First-principles data

According to PBEsol, trigonal AsB2P [P3m1, no. 156] ((2+2) SL) has a mean phonon thermal conductivity κph at a temperature of 300 K of 319.0 W m⁻¹ K⁻¹, an in-plane (⊥ c) lattice thermal conductivity at 300 K of 408.4 W m⁻¹ K⁻¹, a κL along the c axis at 300 K of 140.3 W m⁻¹ K⁻¹ and an orientation-averaged phonon thermal conductivity at 300 K for isotopically pure material of 342.3 W m⁻¹ K⁻¹.
According to PET-OMAD-S+D3(BJ) (machine-learned potential), tetragonal Mg2SSe [I-42d, no. 122] ((001) in-plane biaxial strain of -1%) has a mean phonon thermal conductivity κph at a temperature of 300 K of 6.929 W m⁻¹ K⁻¹, an in-plane (⊥ c) lattice thermal conductivity at 300 K of 6.971 W m⁻¹ K⁻¹, a κL along the c axis at 300 K of 6.847 W m⁻¹ K⁻¹ and an orientation-averaged phonon thermal conductivity at 300 K for isotopically pure material of 7.142 W m⁻¹ K⁻¹.
According to PET-OMAD-S (machine-learned potential), orthorhombic Cu2S3Si [Cmc2_1, no. 36] has a mean phonon thermal conductivity κph at a temperature of 300 K of 4.376 W m⁻¹ K⁻¹ and an orientation-averaged phonon thermal conductivity at 300 K for isotopically pure material of 4.403 W m⁻¹ K⁻¹. As measured, Cu2S3Si (Cmc21) has a thermal conductivity of 2.3 W/(m K) (high-temperature form, 300 K).
According to PET-MAD-S 1.6+D3(BJ) (machine-learned potential), ThO2 [Fm-3m] (-2.25% uniaxial strain along [111]) has a mean phonon thermal conductivity κph at a temperature of 300 K of 13.59 W m⁻¹ K⁻¹, an in-plane (⊥ c) lattice thermal conductivity at 300 K of 12.80 W m⁻¹ K⁻¹, a κL along the c axis at 300 K of 15.17 W m⁻¹ K⁻¹ and an orientation-averaged phonon thermal conductivity at 300 K for isotopically pure material of 13.60 W m⁻¹ K⁻¹. In experiments on unstrained ThO2 (Fm-3m), the thermal conductivity is 13 W/(m K) (300 K, density 9110 kg/m3). In experiments on unstrained ThO2 (cubic, Fm-3m), the thermal conductivity is 10 W/(m K) (ceramic, 293 K).
According to r2SCAN, NaCl-type magnesium selenide (applied [110]–[001] shear of +5.4%) has a mean phonon thermal conductivity κph at a temperature of 300 K of 9.365 W m⁻¹ K⁻¹ and an orientation-averaged phonon thermal conductivity at 300 K for isotopically pure material of 9.669 W m⁻¹ K⁻¹.
At the PET-OMAD-S+D3(BJ) (machine-learned potential) level, rhombohedral bismuth telluride [R-3m, no. 166] (under 6 GPa) shows a mean phonon thermal conductivity κph at a temperature of 300 K of 5.860 W m⁻¹ K⁻¹, an in-plane (⊥ c) lattice thermal conductivity at 300 K of 4.982 W m⁻¹ K⁻¹, a κL along the c axis at 300 K of 7.615 W m⁻¹ K⁻¹ and an orientation-averaged phonon thermal conductivity at 300 K for isotopically pure material of 5.920 W m⁻¹ K⁻¹. When Bi2Te3 (R-3m) is measured, the thermal conductivity is 1.45 W/(m K) (300 K, n-type) and the thermal conductivity is 2 W/(m K) (single crystal, 2.3e+19 carriers per cm³, in the basal plane, 300 K, n-type). When Bi2Te3 (R-3m) at ambient pressure is measured, the thermal conductivity is 1.29 W/(m K) (single crystal, along c).
At the PET-OMat-S+D3(BJ) (machine-learned potential) level, orthorhombic tin dioxide (SnO2) [Fddd, no. 70] shows a mean phonon thermal conductivity κph at a temperature of 300 K of 17.85 W m⁻¹ K⁻¹ and an orientation-averaged phonon thermal conductivity at 300 K for isotopically pure material of 18.25 W m⁻¹ K⁻¹. When SnO2 (P42/mnm) is measured, the thermal conductivity is 30.3 W/(m K) (ceramic, 311 K, 98% SnO2, bulk density 6.62 g/cm3).
At the PET-OMat-S (machine-learned potential) level, orthorhombic silicon carbide (SiC) [Imm2, no. 44] ((100) in-plane biaxial strain of -0.8%) shows a mean phonon thermal conductivity κph at a temperature of 300 K of 233.0 W m⁻¹ K⁻¹ and an orientation-averaged phonon thermal conductivity at 300 K for isotopically pure material of 252.4 W m⁻¹ K⁻¹. In experiments on unstrained SiC (6H, P63mc), the thermal conductivity is 5 W/(cm K) (300 K).
According to PBEsol, ZnTe [F-43m] has a mean phonon thermal conductivity κph at a temperature of 300 K of 22.68 W m⁻¹ K⁻¹ and an orientation-averaged phonon thermal conductivity at 300 K for isotopically pure material of 23.95 W m⁻¹ K⁻¹. In experiments on ZnTe (F-43m), the thermal conductivity is 18 W/(m K) (300 K).
At the PET-OMAD-S (machine-learned potential) level, cubic Mg3O4Zn [P-43m, no. 215] shows a mean phonon thermal conductivity κph at a temperature of 300 K of 36.24 W m⁻¹ K⁻¹ and an orientation-averaged phonon thermal conductivity at 300 K for isotopically pure material of 39.24 W m⁻¹ K⁻¹.
According to PBEsol, orthorhombic Ge2HfO8Sn [Cmmm, no. 65] (remark: doubtful: two programs disagree under PBEsol) has a mean phonon thermal conductivity κph at a temperature of 300 K of 17.14 W m⁻¹ K⁻¹ and an orientation-averaged phonon thermal conductivity at 300 K for isotopically pure material of 17.44 W m⁻¹ K⁻¹.
According to PET-OMat-S (machine-learned potential), rhombohedral AlInN2 [R3m, no. 160] ((10-10) in-plane biaxial strain of -0.8%) has a mean phonon thermal conductivity κph at a temperature of 300 K of 78.94 W m⁻¹ K⁻¹, an in-plane (⊥ c) lattice thermal conductivity at 300 K of 85.40 W m⁻¹ K⁻¹, a κL along the c axis at 300 K of 66.03 W m⁻¹ K⁻¹ and an orientation-averaged phonon thermal conductivity at 300 K for isotopically pure material of 79.92 W m⁻¹ K⁻¹.
According to r2SCAN, cubic Mg4SSe3 [Pm-3m, no. 221] (remark: doubtful: the k-mesh, or the interpolation on it, may be too coarse) has a mean phonon thermal conductivity κph at a temperature of 300 K of 8.882 W m⁻¹ K⁻¹ and an orientation-averaged phonon thermal conductivity at 300 K for isotopically pure material of 9.002 W m⁻¹ K⁻¹.
According to PET-OMAD-S (machine-learned potential), tetragonal Si2Sn [I-4m2, no. 119] has a mean phonon thermal conductivity κph at a temperature of 300 K of 28.82 W m⁻¹ K⁻¹, an in-plane (⊥ c) lattice thermal conductivity at 300 K of 32.94 W m⁻¹ K⁻¹ and an orientation-averaged phonon thermal conductivity at 300 K for isotopically pure material of 31.45 W m⁻¹ K⁻¹.
According to PET-OMAD-S+D3(BJ) (machine-learned potential), trigonal ClSbSe [P3m1, no. 156] has a mean phonon thermal conductivity κph at a temperature of 300 K of 2.411 W m⁻¹ K⁻¹, an in-plane (⊥ c) lattice thermal conductivity at 300 K of 3.029 W m⁻¹ K⁻¹, a κL along the c axis at 300 K of 1.176 W m⁻¹ K⁻¹ and an orientation-averaged phonon thermal conductivity at 300 K for isotopically pure material of 2.427 W m⁻¹ K⁻¹.
According to PET-OMAD-S (machine-learned potential), delafossite CuInO2 has a mean phonon thermal conductivity κph at a temperature of 300 K of 17.08 W m⁻¹ K⁻¹, an in-plane (⊥ c) lattice thermal conductivity at 300 K of 13.74 W m⁻¹ K⁻¹, a κL along the c axis at 300 K of 23.76 W m⁻¹ K⁻¹ and an orientation-averaged phonon thermal conductivity at 300 K for isotopically pure material of 17.44 W m⁻¹ K⁻¹.
According to PET-OMat-S (machine-learned potential), hexagonal KO2Sc [P6_3/mmc, no. 194] has a mean phonon thermal conductivity κph at a temperature of 300 K of 6.830 W m⁻¹ K⁻¹, an in-plane (⊥ c) lattice thermal conductivity at 300 K of 7.819 W m⁻¹ K⁻¹, a κL along the c axis at 300 K of 4.853 W m⁻¹ K⁻¹ and an orientation-averaged phonon thermal conductivity at 300 K for isotopically pure material of 6.867 W m⁻¹ K⁻¹.
At the PET-OMAD-S (machine-learned potential) level, tetragonal CdHgSe2 [I-42d, no. 122] shows a mean phonon thermal conductivity κph at a temperature of 300 K of 1.057 W m⁻¹ K⁻¹, an in-plane (⊥ c) lattice thermal conductivity at 300 K of 1.064 W m⁻¹ K⁻¹, a κL along the c axis at 300 K of 1.042 W m⁻¹ K⁻¹ and an orientation-averaged phonon thermal conductivity at 300 K for isotopically pure material of 1.060 W m⁻¹ K⁻¹.
According to PET-OMat-S (machine-learned potential), tetragonal Al2In3N5 [I-4m2, no. 119] has a mean phonon thermal conductivity κph at a temperature of 300 K of 51.77 W m⁻¹ K⁻¹, an in-plane (⊥ c) lattice thermal conductivity at 300 K of 64.19 W m⁻¹ K⁻¹ and an orientation-averaged phonon thermal conductivity at 300 K for isotopically pure material of 52.08 W m⁻¹ K⁻¹.
At the PBEsol level, spinel hafnium(IV) nitride (remark: doubtful) shows a mean phonon thermal conductivity κph at a temperature of 300 K of 12.39 W m⁻¹ K⁻¹ and an orientation-averaged phonon thermal conductivity at 300 K for isotopically pure material of 12.45 W m⁻¹ K⁻¹.
According to PET-OMat-S (machine-learned potential), MgCd2S3 [Immm] (+1.5% shear strain between [010] and [001]) has a mean phonon thermal conductivity κph at a temperature of 300 K of 1.877 W m⁻¹ K⁻¹ and an orientation-averaged phonon thermal conductivity at 300 K for isotopically pure material of 1.882 W m⁻¹ K⁻¹.
At the PBEsol level, trigonal S5SeZn6 [P31m, no. 157] shows a mean phonon thermal conductivity κph at a temperature of 300 K of 22.67 W m⁻¹ K⁻¹, an in-plane (⊥ c) lattice thermal conductivity at 300 K of 22.70 W m⁻¹ K⁻¹, a κL along the c axis at 300 K of 22.61 W m⁻¹ K⁻¹ and an orientation-averaged phonon thermal conductivity at 300 K for isotopically pure material of 24.25 W m⁻¹ K⁻¹.
According to PET-OMAD-S (machine-learned potential), orthorhombic barium zincate (BaZnO2) [Cmcm, no. 63] has a mean phonon thermal conductivity κph at a temperature of 300 K of 3.766 W m⁻¹ K⁻¹ and an orientation-averaged phonon thermal conductivity at 300 K for isotopically pure material of 3.786 W m⁻¹ K⁻¹.
At the r²SCAN+D3(BJ) level, rhombohedral BFTe [R3m, no. 160] (remark: doubtful: two programs disagree under rev-vdW-DF2) shows a mean phonon thermal conductivity κph at a temperature of 300 K of 10.63 W m⁻¹ K⁻¹, an in-plane (⊥ c) lattice thermal conductivity at 300 K of 15.00 W m⁻¹ K⁻¹, a κL along the c axis at 300 K of 1.896 W m⁻¹ K⁻¹ and an orientation-averaged phonon thermal conductivity at 300 K for isotopically pure material of 10.97 W m⁻¹ K⁻¹.